Compound	Space group	System	Method	Remark	Result	measured
brookite TiO2	#61	-	WC	-	calculated lowest direct bandgap 2.215 eV	band gap = 3.2 eV (brookite, approximate)
beta-Ge3N4(0001)	-	7.7 Å thick	HSE06@PBE	-	calculated lowest direct bandgap 1.952 eV	-
Co6 Li1 P4	#187	-	PBE	-	unit-cell parameter a 6.538 Å; cell length c 3.326 Å; volumetric mass density 6.532 g/cc; ⟨dNN⟩ 2.259 Å; average distance d_avg from Li to the 12 nearest atoms 2.735 Å	-
SnGeO4	I41md	(110) surface, 9.2 Å film	PBEsol	-	⟨dNN⟩ 1.901 Å; distance between the top and bottom atomic planes of the slab 8.977 Å; shortest interatomic contact 1.823 Å	-
Al1 Ga2 In1 O6	#146	-	GW (G₀W₀@PBE)	-	calculated energy band gap 4.5 eV	-
Ga1 In1 Mg1 O4	#160	substitutional Cd on the In site, 1 out of 4	r2SCAN	-	substitutional energy 3.2 eV	-
α-LaC2(100)	-	3.9 Å thick	r2SCAN+D3(BJ)	-	calculated energy band gap 0.0 eV	bulk LaC2 (I4/mmm): band gap = 0 eV (a metal, no gap)
SnPtS2Se2	P3m1	neutral Pt-on-S antisite (next to 3 Sn), 24-atom cell, from the pure elements	LDA	doubtful: it includes the strain energy of another functional's geometry	ΔEf 1.6 eV	-
In8 S6 Se1 Te1	#8	neutral Se on the S site (site 4 of 4), 32-atom host supercell, chemical potentials taken from the elemental phases	LDA	doubtful: it includes the strain energy of another functional's geometry	ΔEf 0.2 eV	-
Pt3 S5 Se1	#156	-	r2SCAN+rVV10	-	average DOS within approximately ±0.4 eV of the Fermi level 0.116 states/eV per atom	-
Al1 Cu3 In2 O6(100)	#12	7.0 Å thick	revPBE+D3(BJ)	-	E_vac − E_CBM 5.3 eV	-
rock-salt CaSe	Fm-3m	-	SevenNet-0 (machine-learned potential)	-	average volume per atom 27 Å3/atom	-
C5 Hf8	#166	-	WC	-	average DOS within approximately ±0.4 eV of the Fermi level 0.392 states/eV per atom	-
HfZrO4	P21/c	(001) surface, 8.1 Å film	LDA	doubtful: it includes the strain energy of another functional's geometry	surface energy σ 1.7 J/m^2	-
Hf1 Si2	#70	-	PBEsol	-	average DOS within approximately ±0.2 eV of the Fermi level 0.306 states/eV per atom	-
MoVS4	Pmmn	sheet, 2 layers	PBE+D3(BJ)	-	average DOS within approximately ±0.2 eV of the Fermi level 0.529 states/eV per atom	-